Computed values

| compound | symmetry | case | experimental value | functional | result |
|---|---|---|---|---|---|
| tantalum selenide (Ta$_2$Se) | No. 129 | +1.6% [100] uniaxial strain | unstrained Ta2Se (P4/nmm): volume 18.67 Å³/atom (diffraction) | HSE06+D3(BJ) | volume 17 Å³/atom |
| Al$_4$InP$_4$Sb | No. 160 | - | - | PET-OMat-S (machine-learned potential) | energy of formation -0.4 eV/atom |